CTe$_{2}$ (Pbcn, no. 60) by DD-RSH-CAM -> calculated energy gap 1.63 eV
Pb$_{2}$GeBr$_{6}$ (R$\bar{3}$m, no. 166) by MGGAC -> calculated energy gap 2.65 eV
Zr3TiAs4 (P3m1) by HSE06 -> calculated energy gap 0.00 eV
intermetallic Ni$_{3}$In$_{2}$Bi (P6/mmm, no. 191), +0.75% (0001) biaxial strain by PBEsol+DMFT -> calculated energy gap 0.00 eV
RbFeO$_{6}$I (P312, no. 149), P = 5 GPa by BLYP -> calculated energy gap 0.22 eV
intermetallic Sc$_{3}$Cu$_{4}$ (I4/mmm, no. 139), biaxially strained by +1.6% in the (001) plane, cell otherwise fixed by GAM -> calculated energy gap 0.00 eV
intermetallic UFeGa (P$\bar{6}$2m, no. 189), +2.4% [0001] uniaxial strain by PBEsol+SOC (remark: doubtful) -> calculated energy gap 0.00 eV
delta′-NbN, +3% [11$\bar{2}$0] uniaxial strain by rev-vdW-DF2 -> calculated energy gap 0.00 eV [measured: unstrained NbN (δ, cubic, Fm-3m): band gap 0 eV (a metal, no gap)]
Zr4MoN4 (I4/m), +1.5% biaxial strain in the (001) plane by GGA-PBEsol -> calculated energy gap 0.00 eV
Bi$_{3}$SbS$_{3}$ (P2$_{1}$/m, no. 11), biaxially strained by +2% in the (100) plane, cell otherwise fixed by GGA-PBEsol -> calculated energy gap 0.52 eV
intermetallic CoNiAgCu (Pmm2, no. 25), +0.5% [001] uniaxial strain by HSE06 -> calculated energy gap 0.00 eV
chromium nickel phosphide Cr$_{3}$NiP$_{4}$ (Cm, no. 8) by r²SCAN -> calculated energy gap 0.00 eV
potassium niobium oxide KNbO$_{3}$ (Pm$\bar{3}$m, no. 221), -1% [001] uniaxial strain by HISS -> calculated energy gap 3.54 eV
intermetallic YPd$_{2}$Zn (Pmma, no. 51) by PBEsol+DMFT -> calculated energy gap 0.00 eV
zirconium telluride ZrTe$_{5}$ (Cmcm, no. 63) by r2SCAN+rVV10 -> calculated energy gap 0.00 eV [measured: band gap 0.01 eV (orthorhombic Cmcm, single crystal, 2 K, magneto-optical transmission)]
PSF$_{3}$ (Pmn2$_{1}$, no. 31), P = 8 GPa by AK13 -> calculated energy gap 5.98 eV
SmNiO3 (Pm-3m), started as P4/mmm by PBEsol+DMFT (remark: 4f levels left out) -> calculated energy gap 0.00 eV
As$_{4}$Se$_{2}$S$_{3}$ (C2/c, no. 15) by revPBE0 -> calculated energy gap 2.09 eV
wolframite-type GaTaO$_{4}$ (P2/c, no. 13), +2% (010) biaxial strain by r²SCAN -> calculated energy gap 3.85 eV [measured: unstrained GaTaO4 (P2/c): band gap 4.61 eV (powder, diffuse reflectance)]
calcium iridium aluminum silicide CaIrAl$_{4}$Si$_{2}$ (P4/mmm, no. 123), shear strain of +1.2% between the [100] and [001] directions by HSE12 -> calculated energy gap 0.00 eV
C$_{3}$H$_{5}$N$_{3}$O$_{8}$ (Cmc2$_{1}$, no. 36), -1% (001) biaxial strain by revPBE0 -> calculated energy gap 6.42 eV
FeRh2S4 (P-1), on the lattice of FeRh2Se4 by PBEsol+DMFT -> calculated energy gap 0.00 eV
beta-CsPbBr$_{3}$ by DD-RSH-CAM -> calculated energy gap 3.21 eV
KSeO$_{4}$ (P$\bar{1}$, no. 2) by r²SCAN -> calculated energy gap 4.03 eV